Calculated properties

1. tetragonal Ti5S4 (space group I4/m, no. 87), (210)-oriented surface: r2SCAN surface energy per unit area 0.88 J/m^2
2. vacancy-ordered double perovskite cesium hexachlorostannate: HSE06 calculated band gap 3.94 eV [experiment: optical gap 4.89 eV (powder, diffuse reflectance)]
3. orthorhombic Fe3Ir13 (space group Amm2, no. 38): r2SCAN largest local moment 3.21 μ_B, spontaneous magnetization 0.00 T, unsigned degree of spin polarisation at EF 0.00 %, energy of the lowest non-ferromagnetic order relative to the ferromagnetic state -85 meV per magnetic atom
4. tetragonal CuZn2AlSe4 (space group I-42m, no. 121): HSE06 calculated minimum direct band gap 2.24 eV
5. orthorhombic Y3Co3Ru (space group Cmcm, no. 63): r2SCAN shear modulus 31 GPa, Young's modulus of elasticity 84 GPa
6. tetragonal MgAl (space group I4_1/amd, no. 141): r2SCAN formation energy 0.03 eV atom⁻¹
7. Ti7Sn3H2 (space group Cmmm): r2SCAN (remark: the magnetic order is undecided) largest local moment 0.51 μ_B, spontaneous magnetization 0.00 T, unsigned degree of spin polarisation at EF 0.00 %, energy of the lowest non-ferromagnetic order relative to the ferromagnetic state -3 meV per magnetic atom
8. HfMoN2 (space group P4/mmm), (110) surface: r2SCAN surface energy per unit area 1.40 J/m^2
9. tetragonal CaNiGe3 (space group I4mm, no. 107): r2SCAN V/N 18.1 Å3/atom
10. orthorhombic VCrC (space group P2_12_12, no. 18): r2SCAN formation energy -0.28 eV atom⁻¹
11. tetragonal SrBe2N2 (space group I4/mcm, no. 140): AFQMC on cohesion (against r²SCAN+rVV10) AFQMC correction to E_coh -0.23 eV atom⁻¹
12. monoclinic Al4SiO8 (space group C2/m, no. 12): r2SCAN shear modulus 119 GPa, Young's modulus of elasticity 300 GPa
13. YCo3GeB (space group P6/mmm): PBEsol+DMFT at 600 K with a fixed double counting, paramagnetic DMFT spectral gap in the paramagnetic state 0.0 eV, m*/m_band (DMFT) 1.32, DMFT electronic specific heat coefficient per formula unit 8.8 mJ/(mol K²), largest unscreened (instantaneous) local moment along one axis within DMFT 1.40 μ_B, maximum persistent local magnetic moment along one axis in the paramagnetic state (DMFT) 0.11 μ_B
14. cubic Na3OI (space group Pm-3m, no. 221), (110)-oriented surface: r2SCAN surface energy per unit area 0.52 J/m^2
15. orthorhombic NbRh6Be5 (space group Immm, no. 71), compare: mixture: RPBE volume calculated with the RPBE functional 12.01 Å3/atom, ΔEf (RPBE) -0.607 eV atom⁻¹
16. monoclinic KV3Se3 (space group P2_1/m, no. 11): r2SCAN (remark: the magnetic order is undecided) magnetization M 0.32 μB/atom
17. rhombohedral WRu5Si4 (space group R-3m, no. 166), (11-20)-oriented surface: r2SCAN (remark: perhaps lowered by a distortion) surface energy per unit area 1.51 J/m^2
18. rhombohedral Mn2AlCr3S8 (space group R-3m, no. 166): r2SCAN largest local moment 4.14 μ_B, spontaneous magnetization 0.00 T, energy of the lowest non-ferromagnetic order relative to the ferromagnetic state -9 meV per magnetic atom
19. rhombohedral sodium yttrium sulfide (space group R-3m, no. 166): r2SCAN formation energy -2.15 eV atom⁻¹
20. tetragonal MgGa2SiN4 (space group I-42m, no. 121): G0W0 with spin-orbit coupling calculated band gap 4.61 eV
21. orthorhombic V5Ge4 (space group Pnma, no. 62): PBEsol V/N 13.8 Å3/atom
22. orthorhombic Sr4Pd3Ge (space group Pmm2, no. 25): derived from r²SCAN and from the RPA on formation and cohesion (on r²SCAN's orbitals) RPA correction to the DFT formation energy 0.028 eV atom⁻¹
23. Ba8Y4CuMo3O24 (space group I4/m): HSE06 V/N 14.8 Å3/atom
24. orthorhombic CaAuTl (space group Cmcm, no. 63): r2SCAN calculated band gap 0.00 eV